DFT results

monoclinic NbMo$_2$S$_3$Se$_3$ in Cm | HSE06+D3(BJ) | calculated band gap 0.00 eV
triclinic As$_3$SeS$_2$Cl$_3$ in P1, P1 configuration, 33% heteroatomic pairs | rVV10 | energy relative to the R3 order 76.18 meV/atom
orthorhombic Lu$_2$ZnNi$_2$ in Immm, -4.5% uniaxial deformation along [100] | DFT-HSE06 | calculated band gap 0.00 eV
η2-AlCu, +1.5% biaxial strain parallel to (001) | TPSS | density of states within about 0.2 eV of the Fermi level 0.210 states/eV per atom
monoclinic C$_6$H$_6$BFO$_2$ in P2$_1$/c, +1% biaxial strain parallel to (010) | GW (G0W0 from PBE) | calculated band gap 6.39 eV
C11H20As2O3 in P1 | DFT (LDA) | calculated smallest direct gap 2.777 eV
alpha-N in Pa-3, at 0.5 GPa | DFT (LDA) (remark: doubtful) | hole mass (harmonic mean over directions) 5.774 m_e
tetragonal Al$_2$PAs in P4/mmm | PET-MAD-S 1.6 (machine-learned potential) (remark: without LO-TO splitting) | top optical phonon 282 cm⁻¹
tetragonal Mo$_2$B | vdW-DF3-opt1 | density of states within about 0.2 eV of the Fermi level 0.712 states/eV per atom
tetragonal Co$_8$Cu in I4/mmm | PET-OMat-S (machine-learned potential) | shear modulus (Hill average) 84.77 GPa | Young's modulus (Hill average) 218.8 GPa | elastic constant C11 322.7 GPa | elastic constant C12 61.59 GPa | elastic constant C13 140.0 GPa | elastic constant C33 236.3 GPa
orthorhombic BaZnGa$_2$Ge in F222, F222 ordered phase | DFT-r2SCAN | volume 22.2 Å³ per atom
tetragonal Na$_3$MnCl$_5$ in I4/mcm | DFT-r2SCAN | energy of formation -1.82 eV per atom
Cu3Te6BrCl2 in P1 | DFT-r2SCAN (remark: doubtful: it includes the strain energy of another functional's geometry) | energy of formation -0.25 eV per atom
Mg2AlBiO6 in R3 | DFT-HSE06 | volume 10.5 Å³ per atom
YFeC2 in P4/nmm | HSE03 | calculated band gap 0.00 eV
TaNbInGe in P-3m1 | DFT-PBEsol (remark: doubtful: the cell is unstable against strain in DFT) | elastic constant C11 73.28 GPa | elastic constant C12 168.5 GPa | elastic constant C13 138.3 GPa | elastic constant C33 207.8 GPa | elastic constant C44 84.80 GPa
tetragonal WRu$_5$Al$_4$ in P4/mmm | DFT-r2SCAN | volume 13.6 Å³ per atom
BaCaTaNbO6 in F-43m, on the lattice of BaSrTaNbO6 | PBEsol+DMFT | largest lasting moment of a d shell in the paramagnet 0.359 μB | largest instantaneous moment of a d shell 1.575 μB | mass enhancement of the quasiparticles 1.268
Ba4AgAu2Bi in R3m, R3m order with 25% unlike pairs | DFT-PBEsol | density of states within about 0.4 eV of the Fermi level 0.566 states/eV per atom | energy relative to the R-3m order -2.978 meV/atom
monoclinic C$_{10}$H$_8$N$_2$S$_2$ in P2$_1$/c, under an applied pressure of 6 GPa | r²SCAN+D3(BJ) | hole mass (harmonic mean over directions) 1.044 m_e
monoclinic C$_{12}$H$_{20}$CoN$_2$O$_{12}$ in C2/m, under an applied pressure of 0.5 GPa | rVV10 | calculated band gap 0.82 eV
trigonal PdNi$_6$Au$_3$Sn$_2$ in P$\bar{3}$m1 | DFT-PBEsol | energy of formation -0.10 eV per atom
orthorhombic Cd$_2$MgS$_2$Se in Imm2 | DFT (LDA) (remark: doubtful: it includes the strain energy of another functional's geometry) | energy of formation -0.88 eV per atom
NbS2 in P63/mmc, started as P63/mmc | HSE06+D3(BJ) | calculated band gap 0.00 eV [expt.: NbS2 (phase not stated): band gap = 0 eV (a metal, no gap)]
rhombohedral In$_3$VO$_7$ in R3m | DFT-HSE06 | lattice constant a 8.666 Å | lattice constant c 7.524 Å | density 5.165 g/cm³ | mean distance to the nearest neighbour 1.888 Å | shortest distance from In to its first shell of neighbours 2.048 Å | longest distance from In to its first shell of neighbours 2.281 Å
ZrRuSi in Pnma, +2.4% uniaxial strain along [001] | SevenNet-0 (machine-learned potential) | volume 16.4 Å³ per atom [expt.: unstrained ZrRuSi (P-62m): volume = 15.78 Å³/atom (diffraction)]
Cu6SnO8 in Fm-3m, at 6 GPa | DFT-r2SCAN | reflectance at 589 nm 17.17 % | refractive index at 589 nm 2.296 | extinction coefficient at 589 nm 0.473 | refractive index at 193 nm 1.739 | extinction coefficient at 193 nm 1.062
rhombohedral CdZnSSe in R3m, +3.38% [1$\bar{1}$00]/[0001] shear strain | DFT-r2SCAN | calculated band gap 1.26 eV [expt.: Cd0.5Zn0.5S0.5Se0.5 (wurtzite, P63mc): band gap = 2.45 eV (film, 300 K, optical transmission)]
InBiSb2O8 in I-4 | DFT-PBEsol | energy of formation -1.41 eV per atom
tetragonal CaCo$_2$Ga$_2$ in I4/mmm | DFT (LDA) | density of states within about 0.2 eV of the Fermi level 0.438 states/eV per atom
tetragonal Sc$_2$AgCu$_2$ in I4/mmm | PET-MAD-S 1.6 (machine-learned potential) | lowest optical phonon at the zone centre (negative if imaginary) 105.5 cm⁻¹
monoclinic Co$_3$CuNi$_4$ in Cm, +1.5% biaxial strain parallel to (001) | DFT-HSE06 | calculated band gap 0.00 eV